{"formula": "C14 HfMn₂", "xc": "PBE0", "formation energy [eV per atom]": 0.0, "measured": "formation enthalpy -60.9 kJ/mol (powder, high-temperature direct synthesis calorimetry)"}
{"formula": "Cs₂Sb", "sg": "Pnma, orthorhombic", "xc": "HSE06, corrected for spin-orbit coupling", "remark": "it relaxed far from the starting structure", "formation energy [eV per atom]": -0.5}
{"formula": "Ba₂V₂Te₂O₁₁", "sg": "P2₁/m, monoclinic", "xc": "DFT (PBEsol)", "formation energy [eV per atom]": -2.2}
{"formula": "CoS2", "sg": "Pa-3", "xc": "r2SCAN+D3", "formation energy [eV per atom]": -0.5, "measured": "formation enthalpy -153 kJ/mol"}
{"formula": "LuN", "sg": "Fm-3m", "xc": "PBE+D3", "formation energy [eV per atom]": -1.9, "measured": "formation enthalpy -339 kJ/mol (rock salt)"}
{"formula": "Ni₂TiIn", "sg": "Fm3̄m, cubic", "xc": "PBE+D3", "formation energy [eV per atom]": -0.4, "measured": "formation enthalpy -114 kJ/mol (by high-temperature direct reaction calorimetry)"}
{"formula": "CrF₃ (chromic fluoride)", "sg": "R3̄c, rhombohedral", "xc": "DFT (PBE)", "formation energy [eV per atom]": -2.6, "measured": "formation enthalpy -1159 kJ/mol (298 K)"}
{"formula": "CsCeCdSe₃", "sg": "Cmcm, orthorhombic", "xc": "PBE+D3", "formation energy [eV per atom]": -1.3}
{"formula": "L21 Cu₂NiSn", "xc": "DFT-LDA", "formation energy [eV per atom]": 0.0, "measured": "Cu2NiSn (alloy, Fm-3m): formation enthalpy -56.39 kJ/mol (298 K, tin solution drop calorimetry)"}
{"formula": "alpha-MnAs", "sg": "P63/mmc", "xc": "BEEF-vdW", "formation energy [eV per atom]": -0.2, "measured": "formation enthalpy -57.7 kJ/mol (NiAs type, 298 K)"}
{"formula": "Ce6Si4S17", "sg": "P-1", "xc": "revPBE+D3", "formation energy [eV per atom]": -1.5}
{"formula": "HgF (dimercury difluoride)", "sg": "I4/mmm, tetragonal", "xc": "HSE06 hybrid DFT", "formation energy [eV per atom]": -1.3, "measured": "formation enthalpy -492 kJ/mol for Hg2F2, or -1.27 eV/atom (tetragonal, 298 K)"}
{"formula": "Re₃B", "sg": "Cmcm, orthorhombic", "xc": "revTPSS", "formation energy [eV per atom]": -0.2}
{"formula": "MgCu2-type ZrV₂", "xc": "HSEsol", "formation energy [eV per atom]": 0.0}
{"formula": "cotunnite-type PbBr2", "sg": "Pnma", "xc": "revPBE", "formation energy [eV per atom]": -1.0, "measured": "formation enthalpy -278.7 kJ/mol, or -0.9628 eV/atom (orthorhombic, 298 K)"}
{"formula": "ZrPt", "sg": "Cmcm, orthorhombic", "xc": "DFT (PBEsol)", "formation energy [eV per atom]": -1.1, "measured": "formation enthalpy -190 kJ/mol"}